[GFN1-xTB (tight binding)] GaAl2AsP2 (space group #44): isotropic shear modulus μ (Hill approximation) = 35.65 GPa, Young's modulus E in the Hill approximation = 90.90 GPa, ΔE_mix vs. Imm2 GaAl2P3 and Imm2 GaAl2As3 = -25.14 meV/atom
[PBE] Ge5C3 (space group P-43m): isotropic shear modulus μ (Hill approximation) = 93.59 GPa, Young's modulus E in the Hill approximation = 223.3 GPa, highest zone-center phonon frequency of the computed cell = 582.2 1/cm, enthalpy of mixing ΔH_mix with respect to pure Fd-3m carbon and Fd-3m germanium = 600.9 meV/atom, empirically estimated Vickers hardness = 14.13 GPa, longitudinal wave speed cL in a polycrystal = 6.630 km s⁻¹
[PET-OMAD-S (machine-learned potential)] Pt2Cd3Ga (space group #224): isotropic shear modulus μ (Hill approximation) = 11.46 GPa, Young's modulus E in the Hill approximation = 33.10 GPa, highest zone-center phonon frequency of the computed cell = 178.5 1/cm, ν_VRH = 0.445, longitudinal wave speed cL in a polycrystal = 3.256 km s⁻¹, transverse sound velocity vt of the polycrystalline aggregate = 1.028 km s⁻¹
[PET-OMat-S (machine-learned potential)] Y2SeTe2 (space group #38): isotropic shear modulus μ (Hill approximation) = 13.74 GPa, Young's modulus E in the Hill approximation = 37.34 GPa, ν_VRH = 0.358, longitudinal wave speed cL in a polycrystal = 3.640 km s⁻¹, transverse sound velocity vt of the polycrystalline aggregate = 1.710 km s⁻¹, Debye temperature ΘD from the average sound velocity = 173.2 K
[r2SCAN] AlSb (space group #216): isotropic shear modulus μ (Hill approximation) = 32.29 GPa, Young's modulus E in the Hill approximation = 81.24 GPa, elastic stiffness c11 = 86.08 GPa, elastic stiffness c12 = 40.88 GPa, elastic stiffness c44 = 41.01 GPa, ν_VRH = 0.258 [measured: shear modulus 31.9 GPa, Young's modulus 79.4 GPa (zincblende, isotropic polycrystal average), C11 89.4 GPa (300 K), C12 44.27 GPa (single crystal, 300 K), C44 40.76 GPa (zinc blende, 300 K), Poisson's ratio 0.268 (isotropic average of measured elastic constants)]
[MACE-MPA-0+D3(BJ) (machine-learned potential)] CaCdSn2O6 (space group #146): isotropic shear modulus μ (Hill approximation) = 51.53 GPa, Young's modulus E in the Hill approximation = 137.1 GPa, highest zone-center phonon frequency of the computed cell = 603.9 1/cm, ΔE_mix vs. R-3 CaSnO3 and R-3 CdSnO3 = -6.186 meV/atom, ν_VRH = 0.330, longitudinal wave speed cL in a polycrystal = 5.816 km s⁻¹
[MACE-MPA-0 (machine-learned potential)] NaCd2Ga (space group #216): isotropic shear modulus μ (Hill approximation) = 7.62 GPa, Young's modulus E in the Hill approximation = 21.05 GPa, highest zone-center phonon frequency of the computed cell = 164.6 1/cm, ν_VRH = 0.381
[EAM (force field)] Fe2Pt3Pd3 (space group #99): isotropic shear modulus μ (Hill approximation) = 70.42 GPa, Young's modulus E in the Hill approximation = 191.8 GPa, elastic stiffness c11 = 291.0 GPa, elastic stiffness c12 = 202.7 GPa, elastic stiffness c13 = 200.3 GPa, elastic stiffness c33 = 287.4 GPa
[PET-OMAD-S (machine-learned potential)] Al8P6SbAs (space group R3m): isotropic shear modulus μ (Hill approximation) = 36.49 GPa, Young's modulus E in the Hill approximation = 94.32 GPa, elastic stiffness c11 = 130.1 GPa, elastic stiffness c12 = 53.17 GPa, elastic stiffness c13 = 42.35 GPa, elastic stiffness c33 = 146.2 GPa
[SevenNet-0 (machine-learned potential)] YGaAlN3 (space group Cm): isotropic shear modulus μ (Hill approximation) = 49.16 GPa, Young's modulus E in the Hill approximation = 131.3 GPa, highest zone-center phonon frequency of the computed cell = 688.8 1/cm, ν_VRH = 0.335, longitudinal wave speed cL in a polycrystal = 6.546 km s⁻¹, transverse sound velocity vt of the polycrystalline aggregate = 3.259 km s⁻¹
[PBE] fcc Al: isotropic shear modulus μ (Hill approximation) = 27.61 GPa, Young's modulus E in the Hill approximation = 74.01 GPa, elastic stiffness c11 = 100.7 GPa, elastic stiffness c12 = 65.40 GPa, elastic stiffness c44 = 37.27 GPa, ν_VRH = 0.340 [measured: shear modulus 26.1 GPa (293 K), Young's modulus 70 GPa (fcc), C11 107.3 GPa (fcc, single crystal), C12 62 GPa (fcc), C44 28.5 GPa (fcc), Poisson's ratio 0.33 (cast)]
[PET-MAD-S 1.6 (machine-learned potential)] Ga6N5As (space group #156): isotropic shear modulus μ (Hill approximation) = 75.19 GPa, Young's modulus E in the Hill approximation = 194.0 GPa, elastic stiffness c11 = 249.8 GPa, elastic stiffness c12 = 112.7 GPa, elastic stiffness c13 = 88.76 GPa, elastic stiffness c33 = 306.1 GPa